Computed values

## hexagonal Fr2MnTeO6 [P-6m2]
r2SCAN+U results
density ρ: 6.16 g/cc
signed distance to the hull of all other phases (positive above): 39 meV atom⁻¹

## TlMnSe2 [P63/mmc]
a learned potential, on a structure that the potential relaxed and DFT didn't results
MLIP-relaxed volume (no DFT relaxation): 22.94 A^3/atom
E_f (MLIP energy and geometry, not DFT-relaxed): -0.610 eV per atom
energy relative to competing phases from a machine-learning potential, on a geometry optimized with the potential but not with DFT: 31 meV atom⁻¹

## tetragonal Li4LaMg4Al4 [I4/mmm]
DFT (PBE) results
magnetic moment: 0.00 μ_B/atom

## orthorhombic Mg2VN3 [Cmcm]
DFT (r2SCAN) results
calculated energy gap: 0.87 eV

## hexagonal GdCo3B2 [P6/mmm]
DFT (r2SCAN) results
density ρ: 9.09 g/cc
cohesive energy: 5.46 eV per atom

## tetragonal Ti2FeCo2Sb2 [P-4m2]
DFT (r2SCAN) results
volume: 15.2 A^3/atom

## orthorhombic La3NSe3 [Pnma]
DFT (r2SCAN) results
volume: 26.9 A^3/atom

## LiH7S4O16 [P-1]
evGW0 results
calculated energy gap: 10.41 eV

## mixed-valence perovskite CsAuI3
r2SCAN+rVV10 results
volume: 40.5 A^3/atom
observed: volume = 41.49 Å³/atom (297 K, diffraction)

## MnPdF6 [R-3]
r2SCAN+U fit to orders, Monte Carlo results
T_N from exchange constants fitted to spin-configuration energies: 62 K

## orthorhombic V4Co2Ni3Si3 [Amm2]
DFT (r2SCAN) results
E_form: -0.47 eV per atom

## cubic NaTaO3
DFT (r2SCAN) results
volume: 12.3 A^3/atom
observed: volume = 12.15 Å³/atom (diffraction)

## scheelite-type SrMoO4
r2SCANh results
volume: 14.5 A^3/atom
observed: volume = 14.59 Å³/atom (diffraction)

## K2PdP2 [Cmcm]
r2SCAN+rVV10 results
volume: 26.5 A^3/atom
observed: volume = 26.05 Å³/atom (diffraction)

## rhombohedral BiAlO3
optB86b-vdW results
E_form: -2.27 eV per atom

## hexagonal MgVN2 [P6_3/mmc]
DFT (r2SCAN) results
calculated energy gap: 0.00 eV